Computed values

TeO2 (P43212), (001) surface, 7.4 Å film by HSE06 => electron affinity 2.33 eV
HfS₄Zr (C2/m), two-dimensional (2D) nanosheet, 1 layer by optB86b-vdW => electron affinity 5.40 eV
Mg2ZnO3 (C2/m), (010) surface, 4.5 Å film by HSE06@PBE => electron affinity 3.81 eV
AlGaP₂ (112̄0) surface (P3m1), 3.9 Å film by LDA => electron affinity 4.05 eV
P₂PtSe₆Sn (C2), two-dimensional (2D) nanosheet, 1 layer by LDA => electron affinity 4.71 eV
Al₅As₃P₂ (112̄0) surface (R3m), 8.0 Å film by AM05 => electron affinity 4.14 eV
zinc-blende CuCl (F-43m), (110) surface, 9.4 Å film by PBEsol => electron affinity 4.19 eV
BiSbSe₃ (R3m), two-dimensional (2D) nanosheet, 2 layers by HSE06 (remark: doubtful) => electron affinity 4.89 eV
GaAl2AsSb2 (P3m1), (11-20) surface, 8.6 Å film by PBEsol => electron affinity 3.95 eV
B1 OZn (001) surface, 6.4 Å film by MS2 => electron affinity 4.31 eV [experiment: OZn (P63mc): electron affinity = 4.17 eV]
AlSb (110) surface, 10.9 Å film by PBE => electron affinity 4.34 eV [experiment: electron affinity = 3.6 eV ((110) face, photoelectric threshold minus the band gap)]
CdS₂Zn (112̄0) surface (R3m), 7.9 Å film by PBEsol => electron affinity 4.05 eV
C₂SbV (R3m), two-dimensional (2D) nanosheet, 1 layer by LDA (remark: doubtful) => electron affinity 5.59 eV
Cd₃S₂Se (010) surface (Imm2), 6.3 Å film by PBEsol => electron affinity 4.17 eV
HgMgS₄Zn₂ (112̄0) surface (P3m1), 3.9 Å film by PBEsol => electron affinity 3.74 eV
KLaTiO4 (P4/nmm), (100) surface, 7.6 Å film by PBEsol => electron affinity 1.65 eV